First-principles data

According to r²SCAN, TaNbRu4Cu2 [I4/mmm] (remark: without LO-TO splitting) has a highest-frequency Γ mode without LO–TO splitting of 246 cm⁻¹.
According to PET-OMat-S (machine-learned potential), Rb2PtSe2 [Immm] (remark: without LO-TO splitting) has a highest-frequency Γ mode without LO–TO splitting of 203 cm⁻¹.
According to GGA-PBEsol, Mg3SSe2 [Immm] (-1% biaxial strain in the (001) plane) (remark: without LO-TO splitting) has a highest-frequency Γ mode without LO–TO splitting of 264 cm⁻¹.
At the PET-MAD-S 1.6 (machine-learned potential) level, PtPd2Al [P4/mmm] (remark: without LO-TO splitting) shows a highest-frequency Γ mode without LO–TO splitting of 237 cm⁻¹.
According to vdW-DF2, In4GaAs5 [Imm2] (-3% uniaxial strain along [100]) (remark: without LO-TO splitting) has a highest-frequency Γ mode without LO–TO splitting of 211 cm⁻¹. In experiments on unstrained In0.8Ga0.2As (alloy, F-43m), the highest zone-centre phonon is 250 cm⁻¹ (far-infrared reflectivity).
At the PET-OMat-S (machine-learned potential) level, monoclinic wolframite-type copper tungstate (+3% biaxial strain in the (010) plane) (remark: not the ground state; without LO-TO splitting) shows a highest-frequency Γ mode without LO–TO splitting of 858 cm⁻¹. Experimentally, unstrained CuWO4 (P-1) has a highest zone-centre phonon of 906 cm⁻¹ (single crystal, Raman scattering).
According to GGA-PBEsol, In2BNAs2 [Cm] (on the lattice of In2BNP2) (remark: without LO-TO splitting) has a highest-frequency Γ mode without LO–TO splitting of 1021 cm⁻¹.
According to GGA-PBEsol, Fe4Al3GaGe4 [I4mm] (remark: without LO-TO splitting) has a highest-frequency Γ mode without LO–TO splitting of 363 cm⁻¹.
According to PET-OMat-S (machine-learned potential), HfZrIn [P4/nmm] (-3.6% biaxial strain in the (110) plane, other dimensions held) (remark: without LO-TO splitting) has a highest-frequency Γ mode without LO–TO splitting of 213 cm⁻¹.
At the MACE-MPA-0 (machine-learned potential) level, Mo2PtAu [Cmmm] (remark: without LO-TO splitting) shows a highest-frequency Γ mode without LO–TO splitting of 194 cm⁻¹.
At the GGA-PBEsol level, La3Y2LuSb3As3 [Cm] (remark: without LO-TO splitting) shows a highest-frequency Γ mode without LO–TO splitting of 176 cm⁻¹.
At the r²SCAN level, SrRu2O6 [P-31m] (remark: without LO-TO splitting) shows a highest-frequency Γ mode without LO–TO splitting of 668 cm⁻¹. In the lab, it shows a highest zone-centre phonon of 632.5 cm⁻¹ (layered hexagonal, Ru honeycomb, powder, 300 K, polarized Raman).